r2SCAN+rVV10 predicts that AlAs3GaIn (space group No. 156) has a calculated Eg^dir of 0.576 eV.
HSE06@PBE predicts that the (100) surface of CaCdF4 (space group C2/m) (12.5 Å film) has a calculated Eg^dir of 6.489 eV.
PBE0@PBE predicts that the (11-20) CdMgTe2 surface (space group No. 160) (13.9 Å film) has a calculated Eg^dir of 3.030 eV.
r2SCAN+rVV10 gives the (0001) ilmenite-type LiNbO3 surface (space group No. 148) (18.9 Å film) a calculated Eg^dir of 4.423 eV. Measurements on bulk LiNbO3 (R3c) find a smallest direct gap of 4.0 eV (single crystal, 298 K, direct transition).
BLYP gives PbSnTe2 (space group No. 166) a calculated Eg^dir of 0.525 eV.
optB88-vdW gives orthorhombic Br3CsPb a calculated Eg^dir of 2.942 eV.
GLLB-SC gives B3 MgSe a calculated Eg^dir of 5.022 eV. As measured, it has a band gap of 4.05 eV (zinc blende, 300 K).
PBEsol gives the (10-10) AsNaSr surface (space group No. 189) (6.7 Å film) a calculated Eg^dir of 0.330 eV.
HSE06@PBE gives the (11-20) CdS2Zn surface (space group No. 160) (5.9 Å film) a calculated Eg^dir of 3.075 eV.
LDA predicts that an isolated sheet of MoSe4W (space group No. 12) (1 layer) has a calculated Eg^dir of 1.591 eV. In the lab, bulk MoSe4W (alloy, P63/mmc) shows a smallest direct gap of 1.6 eV (80 K, reflectance).
HSE06@PBE gives the (110) surface of CsTlClI (space group P4mm) (3.5 Å film) a calculated Eg^dir of 3.634 eV.
HSE06@PBE predicts that the (001) scheelite-type NaO4Re surface (11.5 Å film) has a calculated Eg^dir of 5.171 eV.
PBE predicts that Na2S (space group Fm-3m) has a calculated Eg^dir of 2.729 eV.
HSE06 predicts that an isolated sheet of rhombohedral BiI3 (1 layer) has a calculated Eg^dir of 3.506 eV. Experiment gives bulk BiI3 (R-3) a smallest direct gap of 1.96 eV (single crystal, spectroscopic ellipsometry).
HSE03 predicts that the (11-20) Ge2Si3Sn surface (space group No. 156) (8.1 Å film, hydrogen-capped) has a calculated Eg^dir of 1.620 eV.
PBE gives the (11-20) surface of Al5PAs4 (space group R3m) (8.0 Å film) a calculated Eg^dir of 1.446 eV.
PBE predicts that MgTe2Zn (space group No. 26) has a calculated Eg^dir of 1.542 eV.
HSE06@PBE gives the (11-20) surface of RbLiO (space group P63/mmc) (3.4 Å film) a calculated Eg^dir of 1.999 eV.
HSE06+D3(BJ) predicts that the (001) rutile F2Mg surface (4.6 Å film) has a calculated Eg^dir of 7.628 eV. In experiments on bulk F2Mg (P42/mnm), the band gap is 12.0 eV.
HSE06@PBE gives beta-Ge3N4 a calculated Eg^dir of 3.297 eV.
SCAN gives the (11-20) AlO3Sc surface (space group No. 161) (10.1 Å film) a calculated Eg^dir of 4.388 eV.
PBE0@PBE predicts that the (100) Al2GaLi3O6 surface (space group No. 12) (4.3 Å film) has a calculated Eg^dir of 4.665 eV.
LDA predicts that AlGaO3 (space group No. 148) has a calculated Eg^dir of 4.122 eV. Experimentally, AlGaO3 (alloy, R-3c) has a band gap of 6.45 eV (film, XPS energy-loss onset).
PBEsol gives the (11-20) Cd3S3Se2Zn2 surface (space group No. 160) (8.1 Å film) a calculated Eg^dir of 1.709 eV.
LDA predicts that GeHfTe4 (space group No. 36) has a calculated Eg^dir of 0.231 eV.
LDA predicts that the (001) O5Sc2Sn surface (space group No. 63) (15.7 Å film) has a calculated Eg^dir of 3.409 eV.
HSE06 gives the (110) chalcopyrite CuInS2 surface (space group No. 122) (3.9 Å film) a calculated Eg^dir of 2.298 eV. In experiments on bulk CuInS2 (tetragonal, I-42d), the band gap is 1.5 eV (direct).
revPBE+D3(BJ) predicts that the (100) surface of CeO2 (space group I41/amd) (6.4 Å film) has a calculated Eg^dir of 1.365 eV. In experiments on bulk CeO2 (cubic fluorite, Fm-3m), the smallest direct gap is 3.27 eV (powder, UV-vis absorption).
r2SCAN gives a (110)-oriented surface of orthorhombic tridymite (O2Si) (space group No. 20) (13.0 Å film) a calculated Eg^dir of 2.590 eV. When bulk O2Si (P42/mnm) is measured, the optical gap is 8.75 eV (single crystal, 290 K, optical absorption threshold).
LDA gives the (11-20) Cd2MgO4Zn surface (space group No. 156) (8.5 Å film) a calculated Eg^dir of 0.884 eV.
WC predicts that the (100) La4O9Y2 surface (space group No. 12) (13.5 Å film) has a calculated Eg^dir of 2.398 eV.
PW91 predicts that the (100) α-CdO4S surface (6.6 Å film) has a calculated Eg^dir of 3.192 eV.